| compound | symmetry | system | method | remark | result | observed |
|---|---|---|---|---|---|---|
| Mg$_4$GaSn$_5$ | #123 | +2% uniaxial strain along [110] | r²SCAN | - | R(589 nm) 72.01 %; refractive index n (λ = 589 nm) 2.442; imaginary refractive index (589 nm) 4.801; refractive index n (λ = 193 nm) 0.234; imaginary refractive index (193 nm) 2.055 | - |
| SrZnSn | P-6m2 | - | MACE-MPA-0 (machine-learned potential) | - | Hill-averaged shear modulus G$_H$ 24.58 GPa; Hill Young's modulus E$_H$ 60.31 GPa; stiffness matrix element C11 91.32 GPa; stiffness matrix element C12 36.06 GPa; stiffness matrix element C13 15.84 GPa; stiffness matrix element C33 43.68 GPa | - |
| C$_6$H$_8$N$_{10}$O$_{10}$ | #2 | +1% biaxial strain in the (001) plane, other dimensions held | rVV10 | doubtful | harmonic average of the effective mass of holes over crystal directions 2.794 m0 | - |
| GaAl$_4$AsSb$_4$ | #160 | - | PET-OMAD-S (machine-learned potential) | - | formation energy from the elements -0.14 eV/atom | - |
| ScAlN$_2$ | #8 | - | MACE-MPA-0 (machine-learned potential) | - | atomic volume 10.2 Å^3/atom | - |
| PdNi$_2$AsTe | #11 | - | SevenNet-0 (machine-learned potential) | - | bulk modulus K 77 GPa | - |
| C$_6$H$_6$N$_4$O$_2$ | #2 | +2% biaxial strain in the (100) plane | r²SCAN+D3(BJ) | - | atomic volume 9.2 Å^3/atom | unstrained C6H6N4O2 (P-1): volume 9.31 Å³/atom (153 K, diffraction) |
| Hf$_4$GaGeSi$_2$ | #187 | - | r²SCAN | - | volumetric mass density 9.554 g/cm3; average nearest-neighbor distance ⟨d$_{NN}$⟩ 2.678 angstrom; cell parameter a 3.693 angstrom; lattice constant c 13.43 angstrom; average Si-site bond length (6 nearest neighbors) 2.641 angstrom | - |
| B2 CuTi | #221 | - | PBEsol | without LO-TO splitting | highest-frequency Γ mode without LO–TO splitting 206 cm⁻¹ | - |
| CrPTe$_3$ | #12 | - | HSE06 | - | calculated bandgap 0.00 eV | - |
| Ba$_2$WO$_5$ | #62 | - | HSE12s | - | calculated bandgap 4.46 eV | band gap 3.9 eV (powder, UV-vis diffuse reflectance) |
| CeZrSbO$_6$ | #149 | - | PBEsol | - | calculated bandgap 0.00 eV | - |